Calculated properties

Task: estimate the PBE result for a (001) film of Sr2FeO4 (about 12 Å thick (on the ordered crystal's own axes), with Pb for the outermost Sr).
Answer: largest spin moment on one atom 2.703 μB

Task: estimate the r2SCAN result for a neutral vacancy on the vanadium sublattice (site 2 of 2) in YInV<sub>2</sub>O<sub>8</sub> (I-4) (24-atom cell) (remark: doubtful).
Answer: largest spin moment on one atom 0.901 μB

Task: estimate the r2SCAN result for a (10-10) slab of ZnO (zinc monoxide) (about 14 Å thick, with Ni for the outermost Zn).
Answer: largest spin moment on one atom 1.517 μB

Task: estimate the HSE06 result for a (11-20) slab of TaN (tantalum(III) nitride) (about 10 Å thick, with V for the outermost Ta).
Answer: largest spin moment on one atom 1.458 μB

Q: What does vdW-DF-C09 give for wolframite-type MnMoO4 (P2/c) (remark: not the ground state)?
A: The largest spin moment on one atom is 4.168 μB.

Task: estimate the PW91 result for NiAg<sub>3</sub>Cu<sub>4</sub> (Cm) (remark: doubtful).
Answer: largest spin moment on one atom 0.002 μB

Q: What does PBE give for the NaCrSSe(11-20) surface (R3m) (5.5 Å film)?
A: The largest spin moment on one atom is 2.795 μB.

Q: What does HSE06 give for the MnHgSeTe(11-20) surface (P3m1) (8.8 Å film) (remark: not the ground state)?
A: The largest spin moment on one atom is 4.488 μB.

Q: What does r2SCAN give for the FeMnSSe(11-20) surface (R3m) (3.5 Å film)?
A: The largest spin moment on one atom is 3.575 μB.

Task: estimate the PBE result for the neutral hydrogen interstitial in VF<sub>2</sub> (vanadium difluoride) (P4<sub>2</sub>/mnm) (24-atom cell) (remark: doubtful).
Answer: largest spin moment on one atom 2.687 μB

Experiment gives Sr2NiWO6 (I4/m) an ordered moment of 1.9 μB (tetragonal B-site ordered double perovskite, for Ni, 1.5 K, neutron powder diffraction).
Task: estimate the PBEsol result for Sr2NiWO6 (I4/m).
Answer: largest spin moment on one atom 1.566 μB

Task: estimate the rev-vdW-DF2 result for MnSnCl<sub>6</sub> (R3).
Answer: largest spin moment on one atom 4.395 μB

Q: What does PBEsol give for a neutral Ge vacancy in SnGeO4 (Cmmm) (24-atom cell)?
A: The largest spin moment on one atom is 0.472 μB.

Task: estimate the LDA result for IrMn (P4/mmm) (remark: doubtful).
Answer: largest spin moment on one atom 0.801 μB

Task: estimate the PBEsol result for a neutral Zr vacancy in a sheet of ZrNCl (24-atom cell).
Answer: largest spin moment on one atom 0.316 μB

Measurements on CaMn2Sb2 (P-3m1) find an ordered moment of 3.46 μB (for Mn, neutron diffraction).
Q: What does PBEsol give for CaMn2Sb2 (P-3m1)?
A: The largest spin moment on one atom is 4.182 μB.